Calculated properties

When cubic double perovskite Ba2CaMoO6 is calculated with PET-OMAD-S (machine-learned potential), the cell volume per atom is 14.5 Å^3/atom. Experiment gives it a volume of 14.71 Å³/atom (diffraction).